Bi2S2Se in R-3m by LDA => mean atomic volume 25.6 Å³ per atom
BeCu3Te4 in P-43m by SevenNet-0 (machine-learned potential) => mean atomic volume 24.7 Å³ per atom
C26H12Br4GaS14 in P2_1/m, (001) in-plane biaxial strain of -0.8% by r²SCAN+D3(BJ) => mean atomic volume 15.7 Å³ per atom [lab value: unstrained C26H12Br4GaS14 (P21/m): volume 16.26 Å³/atom (298 K, diffraction)]
Pd2AuBi4 in R-3m, pressurized to 2 GPa by PBEsol => mean atomic volume 23.9 Å³ per atom
Zn3SeTe2 in C222, (001) in-plane biaxial strain of -1.5% by HSE06 => mean atomic volume 23.9 Å³ per atom
HfTi2Cr2N5 in R3m, 30% unlike-species pairs, R3m ordering by MACE-MPA-0 (machine-learned potential) (remark: not the ground state) => mean atomic volume 9.6 Å³ per atom
W5Co in Cmmm by PBEsol => mean atomic volume 14.9 Å³ per atom
ordered CuCNTe0.5Se0.5 in P3m1 by MACE-MPA-0 (machine-learned potential) => mean atomic volume 21.8 Å³ per atom